Benchmark for HgB2C8N8 (P-3m1)

### Lattice constant a
| source | value | notes |
|---|---|---|
| r2SCAN+D3(BJ) | 7.819 Å | calculated |
| HSE06+D3 | 7.831 Å | calculated |
| rev-vdW-DF2 | 7.842 Å | calculated |
| experiment | 7.817 Å | - |

### Lattice constant c
| source | value | notes |
|---|---|---|
| rev-vdW-DF2 | 5.905 Å | calculated |
| r2SCAN+D3(BJ) | 5.894 Å | calculated |
| HSE06+D3 | 5.966 Å | calculated |
| experiment | 6.017 Å | - |